Compound & Symmetry & Case & Functional & Remark & Result & expt. \\
\hline
Sc$_2$C$_3$N$_6$ & No. 12 & - & r2SCAN meta-GGA & - & mean distance from Sc to its 7 nearest neighbours 2.293 Å & - \\
Hf4GaSn & P4/mcc & 1 + 1 superlattice & LAK & doubtful: it includes the strain energy of another functional's geometry & energy of formation -0.32 eV/atom & - \\
Cu$_2$AlGaO$_4$ & No. 10 & 1/1 SL & HSE06 hybrid DFT & doubtful & hole mass (harmonic mean over directions) 2.648 m_e & - \\
Ca2Sn4Se3S3 & P2/m & 1 + 1 superlattice & PET-MAD-S 1.6 (machine-learned potential) & - & shear modulus (Hill average) 30.24 GPa; Young's modulus (Hill average) 76.47 GPa; Poisson's ratio (Hill average) 0.264; longitudinal speed of sound in a polycrystal 4.462 km/s; transverse speed of sound in a polycrystal 2.526 km/s; elastic Debye temperature 282.6 K & - \\
WNbSe$_4$ & No. 187 & - & r²SCAN+D3(BJ) & - & density 7.717 g/cm³; mean distance to the nearest neighbour 2.562 Å; lattice constant a 3.376 Å; lattice constant c 12.92 Å; mean distance from Se to its 3 nearest neighbours 2.562 Å & - \\
rock-salt ScN & Fm-3m & - & HSE06 hybrid DFT & - & energy of formation -2.13 eV/atom & formation enthalpy = -284.5 kJ/mol (single crystal, 298 K) \\
TaNbPd2 & Pmma & 1 + 1 superlattice & DFT (PBEsol) & - & bulk modulus 217 GPa & - \\
K$_2$Rh$_2$SeS$_3$ & No. 8 & - & DFT-LDA & - & computed band gap 0.86 eV & - \\
SnSeS & No. 156 & 4/4 SL & GLLB-SC & - & mean electron mass 0.40 m_e & - \\
TaNbFe2Ni4 & P4/mmm & 1 + 1 superlattice & DFT (PBEsol) & - & density of states within about 0.4 eV of the Fermi level 0.794 states/eV per atom; spin polarisation near the Fermi level -48.14 %; largest spin moment on one atom 0.850 μB; magnetocrystalline anisotropy (positive for an easy axis) 0.008 meV/atom; magnetocrystalline anisotropy per volume (positive for an easy axis) 0.106 MJ/m³; orbital moment of the most magnetic element 0.036 μB & - \\
Hf$_2$Sn$_2$S$_2$Se$_5$Te & No. 156 & 4/4 SL & rev-vdW-DF2 & - & volume 25.4 Å³/atom & - \\
A15 niobium-germanium & No. 223 & - & HSE06 hybrid DFT & - & density of states within about 0.4 eV of the Fermi level 0.925 states/eV per atom & - \\
BaCaMg$_4$Sb$_4$ & No. 65 & 1/1 SL & DFT-LDA & doubtful: the gap is so narrow that the bands may be inverted & mean electron mass 0.20 m_e & - \\
RbCuC2 & P4/mmm & - & HSE06 hybrid DFT & - & mean electron mass 0.53 m_e & - \\
Mn$_2$CoIrPt$_4$ & No. 123 & 1/1 SL & r2SCAN meta-GGA & doubtful: the cell isn't fully relaxed & bulk modulus 195 GPa & - \\
Ga$_2$Se$_2$S & No. 109 & - & r2SCAN meta-GGA & - & hole mass (harmonic mean over directions) 0.447 m_e; median energy of the optical transitions 5.994 eV & - \\
Zr$_2$InN & No. 166 & - & r2SCAN meta-GGA & - & energy of formation -1.21 eV/atom & - \\
CuAuS$_2$F$_2$ & No. 13 & 2/2 SL & HSE06+D3(BJ) & doubtful: it relaxed to a cell whose proportions differ from the given one's by over 8% & volume 16.4 Å³/atom & - \\
B11 TiAu & P4/nmm & - & DFT (PBEsol) & - & volume 16.4 Å³/atom & TiAu (Pm-3m): volume = 17.23 Å³/atom (diffraction) \\
Ta$_2$Zr$_2$In$_2$AlGa & No. 99 & 1/1 SL & DFT-LDA & - & computed band gap 0.00 eV & - \\
YOs$_2$ & No. 227 & - & HISS & - & density of states within about 0.4 eV of the Fermi level 0.682 states/eV per atom & - \\
NbMo4 & I4/m & - & r2SCAN meta-GGA & - & energy of formation -0.08 eV/atom & - \\
Ni$_6$SnSb & No. 164 & 2/2 SL & r²SCAN-L & - & density of states within about 0.4 eV of the Fermi level 0.787 states/eV per atom & - \\
TaNi & No. 51 & - & r²SCAN+rVV10 & - & energy of formation -0.13 eV/atom & - \\
SrAg$_2$Al & No. 63 & - & PET-OMat-S (machine-learned potential) & - & shear modulus (Hill average) 14.62 GPa; Young's modulus (Hill average) 38.76 GPa; highest zone-centre vibration of the computed cell 250.9 cm⁻¹; Poisson's ratio (Hill average) 0.325; longitudinal speed of sound in a polycrystal 3.155 km/s; transverse speed of sound in a polycrystal 1.605 km/s & - \\
TaMo2 & Fd-3m & - & MS-B86bl & - & computed band gap 0.00 eV & - \\
GdAlGa & P6/mmm & 1 + 1 superlattice & r2SCAN meta-GGA & - & density of states within about 0.4 eV of the Fermi level 0.437 states/eV per atom; spin polarisation near the Fermi level -14.02 %; largest spin moment on one atom 6.870 μB & - \\
TlKCdO$_2$ & No. 107 & - & HSE06 hybrid DFT & - & volume 22.3 Å³/atom & - \\
SmScAs$_2$ & No. 166 & - & r2SCAN meta-GGA & - & net moment 1.31 μB/atom & - \\
CaCuBi & No. 216 & - & r2SCAN meta-GGA & - & lattice constant a 6.642 Å; density 7.085 g/cm³; mean distance to the nearest neighbour 2.876 Å; mean distance from Bi to its 4 nearest neighbours 2.876 Å & - \\
BeHgSiGeAs4 & P2 & 2 + 2 superlattice & MACE-MPA-0 (machine-learned potential) & - & bulk modulus 66 GPa & - \\
InGa$_3$N$_2$As$_2$ & No. 115 & - & PET-OMat-S (machine-learned potential) & - & elastic constant C44 38.37 GPa; highest zone-centre vibration of the computed cell 459.5 cm⁻¹; Poisson's ratio (Hill average) 0.323; Vickers hardness (empirical estimate) 5.330 GPa; longitudinal speed of sound in a polycrystal 4.840 km/s; transverse speed of sound in a polycrystal 2.476 km/s & - \\